Compound & Symmetry & System & Method & Result & experiment \\
\hline
Ti4N5 & I4/m & - & GGA-PBEsol & 300 K nanowire resistivity for a square cross section 8 nm on a side 52.7 μΩ cm & - \\
RbGe & I4$_{1}$/acd & - & Boltzmann equation in r²SCAN & fraction of the phonon thermal conductivity carried by interband tunneling at 300 K (r2SCAN BTE) 38.09 %; κ$_{ph}$ anisotropy ratio (max/min, 300 K, r2SCAN-BTE) 1.14; lowest principal lattice thermal conductivity at 300 K from the phonon Boltzmann equation with r2SCAN force constants 0.35 W/m·K; mean fractional phonon linewidth at T = 300 K from r²SCAN Boltzmann transport calculations 3.74 %; orientation-averaged phonon thermal conductivity at 300 K from r²SCAN Boltzmann transport calculations 0.38 W/m·K & - \\
ordered In$_{0.5}$Al$_{0.5}$Se & I4/mcm & - & r²SCAN & magnetic moment per atom 0.00 Bohr magnetons per atom & - \\
α-Si$_{3}$N$_{4}$ & P31c & - & DD-r²SCANH & calculated band gap 7.29 eV & optical gap = 5.6 eV (powder, diffuse reflectance edge) \\
CdP$_{2}$ & P$\bar{3}$m1 & - & r²SCAN+D4 & ΔH$_{f}$ 0.11 eV per atom & - \\
ZrSnF6 & Cmme & - & r²SCAN+rVV10 & vertical energy gap from the conduction band edge to the next band up 0.12 eV; smallest energy separation to the next band among states near the valence band maximum 0.28 eV; minimum eigenvalue of the hole effective-mass tensor 1.07 m_e; m$_{h}$* along the heaviest direction 8.97 m_e; splitting between the spin-up and spin-down valence band maxima 0.00 eV; VB1–VB2 splitting at the VBM 0.79 eV & - \\
chalcopyrite ZnGeP$_{2}$ & I$\bar{4}$2d & temperature: 300 & Boltzmann equation in PBEsol & PBEsol-BTE ⟨κ$_{lat}$⟩ at 300 K 40.57 W/m·K; lowest directional κ$_{L}$ at 300 K from the PBEsol phonon Boltzmann transport equation 40.57 W/m·K; lattice thermal conductivity anisotropy κ$_{max}$/κ$_{min}$ at 300 K (PBEsol, BTE) 1.00; phonon ⟨Γ/ω⟩ at 300 K (PBEsol, BTE) 0.59 %; relative contribution of phonon coherences to the lattice thermal conductivity at 300 K (BTE, PBEsol) 0.55 % & thermal conductivity = 0.35 W/(cm K), or 35 W/(m K) (chalcopyrite, single crystal) \\
Ca3Ni2O6 & I4/mmm & - & r²SCAN & bulk modulus B 143 GPa & - \\
CaAg$_{3}$Ge & P4/nmm & - & r²SCAN+rVV10 & bulk modulus B 74 GPa & - \\
β-AgVO$_{3}$ & Cm & - & evGW0 & calculated band gap 3.07 eV & - \\
RaVS$_{3}$ & Cmc2$_{1}$ & - & HSE & calculated band gap 1.93 eV & - \\
LaOsSi$_{3}$ & I4mm & - & r²SCAN & bulk modulus B 123 GPa & - \\